crystal  symmetry  case  functional  remark  result  lab value
Na3VTe4  P-43m  -  HSE06  -  theoretical band gap 2.0 eV  -
Hf2Zr2Al3  P6/mmm  (0001) biaxial strain, ε = +1%  LDA  -  D(E) averaged from about 0.2 eV below to about 0.2 eV above EF 0.534 states/eV per atom  -
CuSnO3  R-3  -  r2SCAN+rVV10  -  D(E) averaged from about 0.2 eV below to about 0.2 eV above EF 0.602 states/eV per atom; spin polarization near the Fermi level -100 %; maximum local spin moment 0.660 Bohr magnetons  -
Li2CuAsS4  Pc  -  r²SCAN  doubtful  mh* (harmonic average over directions) 1.050 m_0  -
GeO2  C2/m  +1% uniaxial strain along [001], other dimensions held  SevenNet-0 (machine-learned potential)  -  strain energy Es 0.244 meV atom⁻¹; applied uniaxial stress (σ > 0 for tension) 0.358 GPa  -
HfV2WO10  P4  at a pressure of 10 GPa  r²SCAN  doubtful: two programs disagree under PBEsol  minimum distance from W to its nearest neighbors 1.753 Å  -
SrEu4Ag5  P4/mmm  on the lattice of SrCa4Ag5  r²SCAN  doubtful  D(E) averaged from about 0.2 eV below to about 0.2 eV above EF 0.919 states/eV per atom  -
TiRu  Imma  -  PBEsol  -  formation energy from the elements -0.5 eV atom⁻¹  TiRu (Pm-3m): formation enthalpy = -154 kJ/mol (calorimetry)
CuHg2AlTe4  Pmn21  under uniaxial strain of -3% in the [100] direction  PBEsol0  -  theoretical direct gap Eg,dir 1.412 eV; median of the energy distribution of optical transitions 4.899 eV  -
InAlB2Sb4  I-42m  -  PBEsol  -  elastic constant C44 44.12 GPa; isotropic Poisson ratio (VRH) 0.275; Vickers hardness (empirical model) 5.338 GPa; polycrystalline P-wave velocity 4.532 km/s; S-wave velocity of the polycrystalline material 2.524 km/s; elastic Debye temperature θD 288.8 K  -
pyrite-type MnTe2  -  -  r²SCAN  doubtful: differences from other cells or methods may come from unequal k-meshes, smearings or other settings  spin polarization near the Fermi level -61.63 %  -
GeIn2Te4  I-4  -  revTPSS  -  average electron effective mass 0.56 m_0  -